According to MACE-MPA-0 (machine-learned potential), Mn₂Fe₃Ni₅ [P2/m] (biaxial ε_∥ = +1.5%, (001) plane) has a volume of 11.8 Å³ per atom.
According to PBE0@PBE, MgCdZnO₃ [Imm2] (-1.5% [100] uniaxial strain) has a computed smallest direct gap of 2.927 eV.
According to SevenNet-l3i5 (machine-learned potential), Heusler LuAu₂In (biaxial ε_∥ = +3%, (001) plane) has an energy relative to the unstrained cell of 8.408 meV/atom and a mean in-plane stress, positive in tension of 2.180 GPa.
At the PET-MAD-S 1.6 (machine-learned potential) level, BN [Fm-3m] (remark: doubtful: it includes the strain energy of another functional's geometry) shows an energy relative to the P63/mmc structure of 1919 meV/atom.
According to DFT (PBEsol), Ga₃AlP₄ [R3m] (+6.75% [1-100]/[11-20] shear strain) has an energy relative to the unstrained cell of 15.97 meV/atom and a shear stress of 3.744 GPa.
According to MEAM (force field), CoFe [R-3m] (-0.75% [0001] uniaxial strain) has a volume of 11.5 Å³ per atom. In the lab, unstrained CoFe (Pm-3m) shows a volume of 11.66 Å³/atom (diffraction).
According to PET-MAD-S 1.6 (machine-learned potential), SrHfP₆ [Cm] has a lowest optical phonon at the zone centre (negative if imaginary) of 90.99 cm⁻¹.
According to DFT (PBEsol), Y₂HfGeO₇ [Cm] (+0.8% [010] uniaxial strain) has a volume of 15.0 Å³ per atom.
At the DFT (PBEsol) level, In5P2As3 [R3m] (+1.5% biaxial strain in the (11-20) plane, other dimensions held) shows an energy relative to the unstrained cell of 5.099 meV/atom and a mean in-plane stress, positive in tension of 1.977 GPa.
According to vdW-DF-C09, Sr₂HfTaO₆ [C2/m] has a formation energy of -3.47 eV per atom.
According to DFT (PBEsol), Ag5AsBr2 [R-3m] has a formation energy of 0.00 eV per atom.
At the DFT (PBE) level, CuAu-ordered GaAlAs2 [P-4m2] shows a density of 4.303 g/cm³ and a mean distance to the nearest neighbour of 2.487 Å.
At the DFT (r2SCAN) level, GeC [P3m1] (biaxial ε_∥ = -1.5%, (0001) plane) shows a static dielectric constant of 10.4.
According to DFT (PBEsol), SnGe7 [Cm] (+2% biaxial strain in the (001) plane, other dimensions held) has a mean distance to the nearest neighbour of 2.505 Å, a shortest distance from Sn to its first shell of neighbours of 2.616 Å and a longest distance from Sn to its first shell of neighbours of 2.670 Å.
At the LAK level, CsI [Fm-3m] (biaxial ε_∥ = +1.5%, (001) plane) shows an energy relative to the unstrained cell of 2.332 meV/atom and a mean in-plane stress, positive in tension of 0.442 GPa.
At the DFT (PBE) level, Cr₂PAs [P-6m2] shows a density of states within about 0.2 eV of the Fermi level of 0.650 states/eV per atom, a mean Fermi velocity of 3.265 10⁵ m/s, a spin polarisation near the Fermi level of 24.40 % and a largest spin moment on one atom of 2.252 μB.